Computed values

Ta4Si3Ge in Pmmm, no. 47 by DFT-PBEsol => volume 15.6 Å³/atom
SrFeNO2 in P4/mmm, -1% biaxial strain in the (001) plane by DFT-PBE => density of states within about 0.2 eV of the Fermi level 0.445 states/eV per atom, spin polarisation near the Fermi level -3.18 %, largest spin moment on one atom 2.083 μB, energy relative to the unstrained cell 2.112 meV/atom, mean in-plane stress, positive in tension -2.835 GPa
InMnO3 in P63/mmc, -2.4% biaxial strain in the (0001) plane, other dimensions held by hybrid DFT (HSE06) (remark: not the ground state) => net magnetic moment 0.80 μB/atom
1T-stannic sulfide, -1.6% biaxial strain in the (0001) plane by PET-OMat-S+D3(BJ) (machine-learned potential) => energy relative to the unstrained cell 6.190 meV/atom, mean in-plane stress, positive in tension -2.765 GPa
MnS in Cmc21, +0.75% uniaxial strain along [100] by DFT-PBEsol => volume 19.4 Å³/atom; vs measured: unstrained MnS (F-43m): volume = 21.95 Å³/atom (diffraction)
PdLi2Se2 in Immm, no. 71 by DFT-PBEsol => theoretical smallest direct gap 0.976 eV
BiNiCuAg in F-43m, no. 216 by PET-OMat-S (machine-learned potential) => elastic constant C11 92.11 GPa, elastic constant C12 99.88 GPa, elastic constant C44 -0.23 GPa
Bi2Te in P4/nmm by rev-vdW-DF2 => volume 31.5 Å³/atom